We ran PBEsol on monoclinic ordered Sc0.5In0.25Al0.25N (P2/m, No. 10) and found that its shear modulus (Hill average) is 129.8 GPa, its Young's modulus (Hill average) is 323.5 GPa, its Poisson's ratio (Hill average) is 0.246, its longitudinal speed of sound in a polycrystal is 8.365 km/s and its transverse speed of sound in a polycrystal is 4.856 km/s.
We ran PBEsol on L21 Rh2CuSn and found that its formation energy is -0.36 eV/atom.
We ran N12 on rhombohedral ScCuS2 (R-3m, No. 166) (remark: without LO-TO splitting) and found that its highest zone-center phonon is 434 cm-1.
We ran MS-B86bl on 2H delafossite YCuO2 (+0.8% uniaxial strain along [0001]) and found that its theoretical smallest direct gap is 2.900 eV.
We ran PBEsol on orthorhombic AuZn (Pnma, No. 62) and found that its volume is 16.2 Å³/atom. As measured, AuZn (Pm-3m) has a volume of 15.48 Å³/atom (diffraction).
When InGa5P4As2 (P3m1) (on the lattice of InAl5P4As2) is calculated with PET-OMat-S (machine-learned potential), the lowest optical phonon at the zone centre (negative if imaginary) is 34.91 cm⁻¹.
When orthorhombic ordered YHf0.5Ti1.5Ir2 (C222, No. 21) (+0.8% uniaxial strain along [100]) is calculated with HSE06, the theoretical band gap is 0.00 eV.
When monoclinic Cs2HfCl4Br2 (C2/m, No. 12) (+2% biaxial strain in the (100) plane) is calculated with r2SCAN, the longest distance from Br to its first shell of neighbours is 2.626 Å and the strain normal to the (100) plane is -1.039 %.
We ran r2SCAN on rhombohedral MgSnGe2O6 (R3, No. 146) and found that its electron effective mass is 0.35 m_e.
When hexagonal Mg2CaBN3 (P63/mmc, No. 194) is calculated with HSE12, the volume is 14.3 Å³/atom.
When V3Te2 (I4/mmm) is calculated with vdW-DF3-opt2, the density of states within about 0.2 eV of the Fermi level is 0.788 states/eV per atom.
When orthorhombic Ba2MgAs2 (Cmc21, No. 36) is calculated with PBEsol, the electron effective mass is 0.40 m_e.
We ran r2SCAN on orthorhombic Ta2NbSi (Ama2, No. 40) and found that its density is 12.10 g/cm³, its mean distance to the nearest neighbour is 2.606 Å, its lattice constant a is 5.144 Å, its lattice constant b is 7.179 Å, its lattice constant c is 7.180 Å and its mean distance from Nb to its 14 nearest neighbours is 2.967 Å.
When orthorhombic YZn2AlSi (Imm2, No. 44) is calculated with r2SCAN-L, the formation energy is -0.39 eV/atom.
When orthorhombic BaSiO3 (barium metasilicate) (P212121, No. 19) is calculated with r2SCAN, the static dielectric constant is 12.2. As measured, BaSiO3 (P212121) has a static permittivity of 11.1 (polycrystal, 92.4% dense, Hakki-Coleman resonator).
We ran HSE06 on rock salt indium(III) nitride (Fm-3m, No. 225) (-3% uniaxial strain along [110]) and found that its lowest optical phonon at the zone centre (negative if imaginary) is 217.3 cm⁻¹.
We ran MS1 on tetragonal KCd2InSe4 (I-42m, No. 121) (remark: doubtful: it relaxed to a cell whose proportions differ from the given one's by over 8%) and found that its formation energy is -0.72 eV/atom.
We ran PBEsol on tetragonal HfNi2Si2 (I4/mmm, No. 139) (+2% uniaxial strain along [001]) and found that its volume is 13.3 Å³/atom.
We ran AM05 on LaOH (R-3m) (on the lattice of AcOH) and found that its theoretical band gap is 2.89 eV.
We ran PBEsol on trigonal YCuTe2 (P-3m1, No. 164) and found that its elastic constant C44 is 30.83 GPa, its Poisson's ratio (Hill average) is 0.316, its longitudinal speed of sound in a polycrystal is 3.792 km/s, its transverse speed of sound in a polycrystal is 1.968 km/s and its elastic Debye temperature is 225.4 K.
We ran PBEsol on trigonal Ni2In3 (P-3m1, No. 164) (-1% biaxial strain in the (11-20) plane) and found that its density of states within about 0.2 eV of the Fermi level is 0.334 states/eV per atom, its energy relative to the unstrained cell is 2.223 meV/atom and its mean in-plane stress, positive in tension is -2.029 GPa.
When berndtite (tin(IV) sulfide) (P-3m1, No. 164) (-0.8% biaxial strain in the (10-10) plane) is calculated with rVV10, the energy relative to the unstrained cell is 0.776 meV/atom and the mean in-plane stress, positive in tension is -0.671 GPa.
We ran LDA on tetragonal Cd4SnSe5 (I4/mmm, No. 139) and found that its density of states within about 0.2 eV of the Fermi level is 0.197 states/eV per atom.
We ran OFR2 on monoclinic Ni2PtB3 (C2/m, No. 12) and found that its density of states within about 0.4 eV of the Fermi level is 0.266 states/eV per atom.